Simulation summary

Measurements on WSe2 (P63/mmc) find a volume of 20.15 Å³/atom (diffraction). Calculations on tungsten diselenide (space group No. 187) with DFT-LDA yield a volume of 22 Å³ per atom.
Calculations on lead diselenide (space group No. 225) with DFT (r2SCAN) yield a formation energy of 0.1 eV per atom.
Calculations on Ca2Hf2Ni11Pd (space group No. 139) with DFT (r2SCAN) yield a magnetic moment of 0.1 μB per atom.
Calculations on PtLi5 (space group C2/m) with DFT (PBEsol) yield a formation energy of -0.2 eV per atom.
With DFT (r2SCAN), we obtain for cadmium telluride (+4.5% shear strain between [001] and [110]) an energy relative to the unstrained cell of 4.473 meV/atom and a shear stress of 0.899 GPa.
With optB88-vdW, we obtain for C10H9ClN2O (space group No. 2) a theoretical band gap of 3.1 eV.
With DFT (r2SCAN), we obtain for MgCoNi3O8 (space group No. 166) (+3% biaxial strain in the (11-20) plane, other dimensions held) a mean distance to the nearest neighbour of 1.907 Å, a shortest distance from Mg to its first shell of neighbours of 2.180 Å and a longest distance from Mg to its first shell of neighbours of 2.211 Å.
With r²SCAN+D4, we obtain for ZnN6 (space group No. 5) an onset of strong absorption (10 per μm) of 4.313 eV, a reflectance at 589 nm of 11.47 %, a refractive index at 589 nm of 2.025, an extinction coefficient at 589 nm of 0.000, a refractive index at 193 nm of 1.450 and an extinction coefficient at 193 nm of 2.257.
As measured, NbRh (P4/mmm) has a band gap of 0 eV (L1_0, a metal, no gap). With hybrid DFT (HSE06), we obtain for NbRh (space group No. 123) a theoretical band gap of 0.0 eV.
With DFT (PBEsol), we obtain for W5Mo7 (space group No. 10) (-1% biaxial strain in the (001) plane) a reflectance at 589 nm of 59.41 %, an extinction coefficient at 589 nm of 3.797, a refractive index at 193 nm of 1.028 and an extinction coefficient at 193 nm of 3.457.
Experiment gives unstrained MnAlGe (P4/nmm) an ordered moment of 1.4 μB (powder, for Mn, neutron diffraction). Calculations on Cu2Sb-type manganese aluminum germanide (space group No. 129) (-0.75% biaxial strain in the (001) plane) with DFT-LDA yield a density of states within about 0.2 eV of the Fermi level of 0.566 states/eV per atom, a spin polarisation near the Fermi level of -17.27 % and a largest spin moment on one atom of 2.146 μB.
As measured, C2H8N2 (P21/c) at ambient pressure has a volume of 7.19 Å³/atom (296 K, diffraction). Calculations on C2H8N2 (space group P21/c) (at 2 GPa) with HSE06+D3 yield a volume of 6 Å³ per atom.
Calculations on ordered Zn0.25Hg0.75P2 (space group No. 12) (+1.5% biaxial strain in the (100) plane) with rVV10 (remark: doubtful: a label or description may not fit the structure that was computed) yield a volume of 22 Å³ per atom.
Experimentally, unstrained ZrP2O6H2 (P-3m1) has a volume of 12.89 Å³/atom (diffraction). With PET-OMat-S+D3(BJ) (machine-learned potential), we obtain for ZrP2O6H2 (space group P-3m1) (+1.6% biaxial strain in the (0001) plane) a volume of 13 Å³ per atom.
Calculations on AuRh7 (space group No. 225) with GFN1-xTB (tight binding) (remark: without LO-TO splitting) yield a highest zone-center phonon of 209 cm⁻¹.
With DFT (PBEsol), we obtain for Sn2Si4C5Ge (space group No. 25) a transverse speed of sound in a polycrystal of 4.236 km/s and an elastic Debye temperature of 589.5 K.